Calculated properties

| Crystal | Space group | System | Theory | Remark | Result | expt. |
|---|---|---|---|---|---|---|
| Ti₄Ag₂Al₉Fe | Cm | two dopants in close proximity | DFT-PBEsol | doubtful | pair binding energy (negative = bound) 0.486 eV | - |
| NiAs-type AlAs | P63/mmc | Cl substituting for As, 1 in 18 | DFT-PBEsol | - | N(E) within ~0.4 eV of E_F 0.172 states/eV per atom | - |
| CuCd₂GaS₄ | Cm | - | DFT-HSE06 | - | calculated direct gap E_g,dir 1.114 eV | - |
| InAlPSb | Cm | neutral vacant P site (Va_P) (site 2 of 4), pure-element reservoirs, 32-atom supercell | DFT-PBEsol | - | ΔE_f 3.12 eV | - |
| hexagonal lutetium(III) oxide | - | - | DFT-HSE06 | - | calculated energy band gap 5.47 eV | Lu2O3 (Ia-3): band gap 5.5 eV (optical edge) |
| Te₂Se | R3m | 2D form, 4-layer-thick film | DFT (LDA) | - | cleavage energy E_cl 0.36 J m⁻² | - |
| kotulskite (PdTe) | P63/mmc | As substituting for Te, 1 in 24 | rev-vdW-DF2 | doubtful | N(E) within ~0.4 eV of E_F 0.438 states/eV per atom | - |
| PtNi₂Cu₃ | P3m1 | (112̄0) surface, 5.2 Å thin film | DFT-PBEsol | - | surface formation energy 2.19 J m⁻² | - |
| NiSiP₂ | P3m1 | (112̄0) surface, 5.2 Å thin film | r2SCAN+rVV10 | - | surface formation energy 1.20 J m⁻² | - |
| SrIn6Ga2 | P4/mmm | neutral In-on-Sr antisite, 36-atom cell | DFT-PBEsol | - | N(E) within ~0.4 eV of E_F 0.445 states/eV per atom | - |
| RuFeAl₂ | Fm3̄m | (110) surface, 4.1 Å thin film | PBEsol+SOC | - | surface formation energy 2.25 J m⁻² | - |
| H₂CuSeO₅ | P1̄ | substitutional P impurity at the O site (P_O) (site 5 of 5), substitution level 1/20 | DD-r2SCANH | doubtful | calculated largest gap near E_F 2.371 eV | - |
| Cs₂Rb₄Au₆Sb₃As | Pm | - | AM05 | doubtful | electron effective mass 0.34 m₀ | - |
| CoPd₂ | Immm | (001) surface, 12.1 Å thin film | DFT-PBEsol | - | magnetic moment per atom 0.91 μB per atom | - |
| YLuSc₂O₆ | R3 | neutral vacant Lu site (Va_Lu), 40 atoms/cell | DFT-r2SCAN | - | net spin magnetisation per cell 3 μB; maximum local spin moment 0.642 μB | - |
| W5Ag | - | (010) film, about 14 Å thick ({100} on the underlying cubic axes), with Re for the outermost W | DFT-r2SCAN | - | N(E) within ~0.2 eV of E_F 0.810 states/eV per atom | - |